Computed values

- GeSi3 (P-6m2), +0.75% biaxial strain in the (11-20) plane: Tersoff (force field) (remark: without LO-TO splitting) highest Γ-point phonon frequency 517 cm⁻¹; vs observed: Si0.75Ge0.25 (diamond-type random alloy, Fd-3m): highest zone-centre phonon = 502 cm⁻¹ (film, 300 K, Raman scattering)
- AgCaAs (P-62m): PBE (remark: without LO-TO splitting) highest Γ-point phonon frequency 226 cm⁻¹
- rocksalt NaH, +2% biaxial strain in the (001) plane: PBE (remark: without LO-TO splitting) highest Γ-point phonon frequency 541 cm⁻¹; vs observed: unstrained NaH (Fm-3m): highest zone-centre phonon = 500.3 cm⁻¹ (powder, zone-centre TO phonon)
- ordered Nb0.5Ta0.5Co3 (P4/mmm): SevenNet-l3i5 (machine-learned potential) (remark: without LO-TO splitting) highest Γ-point phonon frequency 269 cm⁻¹
- CdCaO2 (P4/mmm), +3.6% biaxial strain in the (001) plane, other dimensions held: PBE (remark: without LO-TO splitting) highest Γ-point phonon frequency 366 cm⁻¹
- h-BN (P63/mmc): GFN1-xTB (tight binding) (remark: without LO-TO splitting) highest Γ-point phonon frequency 1255 cm⁻¹; vs observed: highest zone-centre phonon = 1365 cm⁻¹ (hexagonal layered (h-BN), powder, Raman spectroscopy)
- ordered AlAs0.5Sb0.5 (P-4m2): SevenNet-l3i5 (machine-learned potential) (remark: without LO-TO splitting) highest Γ-point phonon frequency 330 cm⁻¹
- ZrSe2 (P-3m1): PBE+D3(BJ) (remark: without LO-TO splitting) highest Γ-point phonon frequency 249 cm⁻¹
- In2Al2Ba3 (Immm): PET-MAD-S 1.6 (machine-learned potential) (remark: without LO-TO splitting) highest Γ-point phonon frequency 302 cm⁻¹
- GeSnO4 (Cmmm): PBE (remark: without LO-TO splitting) highest Γ-point phonon frequency 744 cm⁻¹
- 4H-Ge (P63/mmc), +2% biaxial strain in the (0001) plane, other dimensions held: PBEsol (remark: without LO-TO splitting) highest Γ-point phonon frequency 273 cm⁻¹; vs observed: unstrained Ge (diamond cubic, Fd-3m): highest zone-centre phonon = 300.5 cm⁻¹ (300 K, micro-Raman spectroscopy)
- Au2Ag (Immm), -4.5% biaxial strain in the (001) plane, other dimensions held: PBEsol (remark: without LO-TO splitting) highest Γ-point phonon frequency 188 cm⁻¹
- ZnHg2S2Se (P3m1), -3% uniaxial strain along [1-100]: PET-OMat-S (machine-learned potential) (remark: without LO-TO splitting) highest Γ-point phonon frequency 275 cm⁻¹
- CaF2 (Fm-3m): PBE (remark: without LO-TO splitting) highest Γ-point phonon frequency 306 cm⁻¹; vs observed: highest zone-centre phonon = 320 cm⁻¹ (fluorite, Raman spectroscopy)
- In2Te3, sheet: LDA (remark: without LO-TO splitting) highest Γ-point phonon frequency 150 cm⁻¹
- cubic ZrCaO3 (Pm-3m): PBE (remark: without LO-TO splitting) highest Γ-point phonon frequency 582 cm⁻¹